CaIn₂Se₄ [I4̄] was studied in PBEsol, where its crystallographic density Dx equals 4.985 g/cc, its mean distance to the closest neighbouring atom equals 2.639 Å, its unit-cell edge length a equals 6.807 Å, its c lattice constant equals 8.418 Å and its average of the 4 shortest interatomic distances from the Ca site equals 2.981 Å. GeSc2Te4 [R3m] was studied in rVV10, where its crystallographic density Dx equals 5.277 g/cc, its mean distance to the closest neighbouring atom equals 2.880 Å, its unit-cell edge length a equals 4.140 Å, its c lattice constant equals 42.79 Å and its average of the 6 shortest interatomic distances from the Sc site equals 2.962 Å. Within PBEsol, rock-salt hafnium monoxide is found to have a crystallographic density Dx of 14.11 g/cc, a mean distance to the closest neighbouring atom of 2.254 Å, a unit-cell edge length a of 4.507 Å and an average of the 6 shortest interatomic distances from the O site of 2.254 Å. Within PBE, Ta₂ZrCN₂ [Cm] is found to have a crystallographic density Dx of 11.00 g/cc, a mean distance to the closest neighbouring atom of 2.118 Å, a unit-cell edge length a of 10.64 Å, a cell length b of 5.986 Å, a c lattice constant of 5.423 Å and a conventional-cell β of 120.5 deg. ordered PtS₀.₆Se₁.₄ [Cm] was studied in PBE+D3(BJ), where its crystallographic density Dx equals 9.427 g/cc, its mean distance to the closest neighbouring atom equals 2.462 Å, its unit-cell edge length a equals 20.16 Å, its cell length b equals 3.713 Å, its c lattice constant equals 8.058 Å and its conventional-cell β equals 108.4 deg. Within PBE, ScInAlN₃ [P2₁] is found to have a crystallographic density Dx of 4.693 g/cc and a mean distance to the closest neighbouring atom of 1.988 Å. Within PBEsol, Li₃TaSe₂Te₂ [Cm] is found to have a crystallographic density Dx of 3.949 g/cc and a mean distance to the closest neighbouring atom of 2.520 Å. Within PBEsol, Cs2PdI6 [Fm-3m] is found to have a crystallographic density Dx of 5.394 g/cc, a mean distance to the closest neighbouring atom of 2.969 Å, a unit-cell edge length a of 11.18 Å and an average of the 12 shortest interatomic distances from the Cs site of 3.953 Å. In experiments on it, a = 11.332 Å (single crystal, single-crystal X-ray diffraction). Lu2ScAlO6 [R-3] was studied in PBEsol, where its crystallographic density Dx equals 7.683 g/cc, its mean distance to the closest neighbouring atom equals 1.980 Å, its unit-cell edge length a equals 5.434 Å, its c lattice constant equals 13.13 Å and its average of the 3 shortest interatomic distances from the Lu site equals 2.174 Å. ordered Hf₀.₂₅Zr₀.₇₅Se₂ [Amm2] was studied in r²SCAN, where its crystallographic density Dx equals 6.245 g/cc, its mean distance to the closest neighbouring atom equals 2.667 Å, its unit-cell edge length a equals 4.641 Å, its cell length b equals 9.210 Å, its c lattice constant equals 13.49 Å and its mean first-shell distance ⟨R⟩ for the Se site equals 2.976 Å. copper(I) oxide (Cu₂O) [Fm3̄m] was studied in PBE, where its crystallographic density Dx equals 6.870 g/cc, its mean distance to the closest neighbouring atom equals 2.240 Å, its unit-cell edge length a equals 5.172 Å and its average of the 8 shortest interatomic distances from the O site equals 2.240 Å. As measured, Cu2O (cubic, Pn-3m) has a density of 6 g/cm³ (298 K). CrHfCN [P4/mmm] was studied in PBEsol, where its crystallographic density Dx equals 10.26 g/cc, its mean distance to the closest neighbouring atom equals 2.166 Å, its unit-cell edge length a equals 3.063 Å, its c lattice constant equals 4.426 Å and its average of the 6 shortest interatomic distances from the Hf site equals 2.181 Å. Within PBE, zirconium silicon telluride (ZrSiTe) [P4/nmm] is found to have a crystallographic density Dx of 5.913 g/cc, a mean distance to the closest neighbouring atom of 2.792 Å, a unit-cell edge length a of 3.685 Å and an average of the 8 shortest interatomic distances from the Si site of 2.714 Å. Experiment gives it a density of 6.309 g/cm³ (tetragonal, X-ray density from lattice parameters) and a = 3.7, c = 9.51 Å. vanadium dioxide (VO₂) [P4₂nm] was studied in PBE (remark: not the ground state), where its crystallographic density Dx equals 4.550 g/cc, its mean distance to the closest neighbouring atom equals 1.840 Å, its unit-cell edge length a equals 4.580 Å, its c lattice constant equals 2.885 Å and its average of the 6 shortest interatomic distances from the V site equals 1.947 Å. In the lab, VO2 (monoclinic, P21/c) shows a density of 4.65 g/cm³ (X-ray density). CdGeSe₂ [I4/mcm] was studied in rev-vdW-DF2, where its crystallographic density Dx equals 6.237 g/cc, its mean distance to the closest neighbouring atom equals 2.782 Å, its unit-cell edge length a equals 7.275 Å, its c lattice constant equals 6.901 Å and its average of the 2 shortest interatomic distances from the Se site equals 2.661 Å. Within r²SCAN, Mg₂La [Immm] is found to have a crystallographic density Dx of 3.731 g/cc, a mean distance to the closest neighbouring atom of 3.227 Å, a unit-cell edge length a of 3.421 Å, a cell length b of 3.468 Å, a c lattice constant of 14.07 Å and a shortest interatomic distance involving Mg of 3.131 Å. Experimentally, Mg2La (Fd-3m) has a density of 3.677 g/cm³.